Computed values

Compound & Symmetry & Case & Theory & Result & experiment \\
\hline
YAgSSe(100) surface & P2$_{1}$ & 12.5 Å film & N12-SX & computed band-gap energy 2.5 eV & - \\
Mg$_{2}$Cd$_{4}$S$_{2}$TeSe$_{3}$ & C2 & - & LDA & E$_{f}$ -0.8 eV atom⁻¹ & - \\
Ca$_{5}$Au$_{2}$ & C2/c & - & HSE12s & computed band-gap energy 0.0 eV & - \\
Sc4AuGa3 & P4/mmm & - & r2SCAN+D3(BJ)-ATM & computed band-gap energy 0.0 eV & - \\
selenium & Pm$\bar{3}$m & - & r²SCAN & volume 22 Å3/atom & Se (P21/c): volume = 29.81 Å³/atom (299 K, diffraction) \\
TaSn$_{3}$S$_{6}$Se$_{2}$ & Pm & 2D sheet, 2 layers & LDA & computed band-gap energy 0.0 eV & - \\
ordered CaCuAs$_{0.5}$Sb$_{0.5}$(11$\bar{2}$0) surface & P$\bar{6}$m2 & 6.4 Å film & r2SCAN+rVV10 & EA 3.7 eV & - \\
Co2PtNiCu4 & P3m1 & (11-20) surface, 6.4 Å film & HISS & DOS near E$_{F}$ (about ±0.2 eV) 0.280 states/eV per atom; spin polarization P close to the Fermi level -7.41 %; max. atomic spin moment m$_{s}$ 2.017 Bohr magnetons & - \\
Sc$_{6}$PtSn$_{2}$ & P31m & - & r2SCAN+SOC & DOS near E$_{F}$ (about ±0.4 eV) 1.137 states/eV per atom & - \\
In$_{6}$GaP$_{5}$As$_{2}$ & Cm & - & HSE06 & computed largest spacing between adjacent energy levels near the Fermi level 0.729 eV; computed E$_{LUMO}$ − E$_{HOMO}$ 0.729 eV & - \\
NdIr$_{2}$Ge$_{2}$ & P4/nmm & - & PET-OMat-S (machine-learned potential) & volume 19 Å3/atom & - \\
Sc$_{2}$CuSe(110) surface & Cmcm & 10.8 Å film & r2SCAN+SOC & DOS near E$_{F}$ (about ±0.2 eV) 0.697 states/eV per atom & - \\
GaBNP & Pmc2$_{1}$ & $\mathrm{Ge_{B}}$ defect, 1 in 8 & AM05 & computed E$_{LUMO}$ − E$_{HOMO}$ 0.000 eV & - \\
scandium(III) sulfide & Fddd & $\mathrm{Nb_{Sc}}$ defect (site 1 of 2), 1 in 16 & DD-RSH-CAM & computed E$_{LUMO}$ − E$_{HOMO}$ 1.097 eV; total magnetization of the cell 2 Bohr magnetons; max. atomic spin moment m$_{s}$ 1.179 Bohr magnetons & - \\
Sn$_{4}$AsTe$_{2}$S & P2/m & $\mathrm{S_{Te}}$[0] defect (site 1 of 2), 32-atom cell, from the pure elements & r²SCAN & defect formation energy -0.1 eV & - \\
LaPtAs & - & (110) thin film, about 7 Å thick (on the ordered crystal's own axes), with Y for the outermost La & PBEsol & computed band-gap energy 0.0 eV & - \\